Compound	Symmetry	System	Method	Remark	Result	measured
MoTi7	P4/mmm	-	PET-OMAD-S (machine-learned potential)	without LO-TO splitting	highest optical phonon frequency at Γ 237 cm⁻¹	-
CaGa2GePd	I4mm	-	SevenNet-0 (machine-learned potential)	-	lowest optical phonon frequency at Γ (imaginary shown as negative) 49.09 cm⁻¹	-
perovskite cadmium titanium oxide	Pnma	-	PBEsol	-	strong-absorption onset (α = 10 μm⁻¹) 2.590 eV; optical reflectivity at a wavelength of 589 nm 26.71 %; RI at 589 nm 3.139; k at 589 nm 0.000; RI at 193 nm 1.999	-
AuCoCuNi2	P4mm	-	PBEsol+DMFT	-	maximum dynamically screened moment of a d shell in the paramagnetic state 1.418 Bohr magnetons; largest equal-time local magnetic moment of any d shell 1.779 Bohr magnetons; m*/m_band 4.159	-
hexagonal lanthana	P-3m1	shear strain of +1.2% between the [0001] and [1-100] directions	HSE06+BSE	doubtful	binding energy of the lowest Q = 0 exciton 0.475 eV; n at 589 nm including e–h interaction 2.201	unstrained La2O3 (P-3m1): refractive index 2.03 (at 589 nm)
Bi2O4Zn	C2/m	-	r2SCAN+rVV10	doubtful: it relaxed to a cell whose proportions differ from the given one's by over 8%	harmonic mean of the directional hole effective masses 0.973 m_e	-
Ge4Hf2Ni4Ti	Immm	uniaxial strain ε = +1.6% along [010]	r2SCAN	-	average volume per atom 14.5 Å^3/atom	-
C2H3N	P21/c	at 3 GPa	rVV10	-	average volume per atom 8.4 Å^3/atom	C2H3N (P21/c) at ambient pressure: volume 11.06 Å³/atom (201 K, diffraction)
AsC2Fe4Se	P-6m2	-	HSE06	doubtful: it relaxed to a cell whose proportions differ from the given one's by over 8%	magnetic moment per atom 1.41 Bohr magnetons per atom	-
Pu2C3-type yttrium sesquicarbide	-	uniaxial strain ε = +0.8% along [001]	PET-OMat-S (machine-learned potential)	-	average volume per atom 14.1 Å^3/atom	-
WRu3CoSi5	P4mm	+2.4% biaxial strain in the (001) plane, other dimensions held	PBEsol	-	calculated band gap 0.00 eV	-
PdV5	C2/m	-	PET-OMAD-S (machine-learned potential)	-	lowest optical phonon frequency at Γ (imaginary shown as negative) 146.7 cm⁻¹	-
MgK2SiTeSe3	Cm	on the lattice of MgTl2SiTeSe3	AK13	-	strong-absorption onset (α = 10 μm⁻¹) 4.040 eV; optical reflectivity at a wavelength of 589 nm 13.85 %; RI at 589 nm 2.186; k at 589 nm 0.000; RI at 193 nm 2.251; k at 193 nm 1.481	-
Co2Ga3Mg2	C2/m	(001) biaxial strain, ε = -1%	PBEsol	-	electronic DOS in a window of about ±0.2 eV centered on the Fermi energy 0.570 states/eV per atom; energy difference ΔE with respect to the unstrained lattice 1.288 meV per atom; average in-plane normal stress (+ tensile, − compressive) -1.328 GPa	-
rock-salt zirconium monocarbide	-	-	SCAN	-	average volume per atom 13.0 Å^3/atom	volume 12.98 Å³/atom (298 K, diffraction)
Fe7Sn	I4/mmm	-	PET-OMat-S (machine-learned potential)	-	bulk elastic modulus 125 GPa	-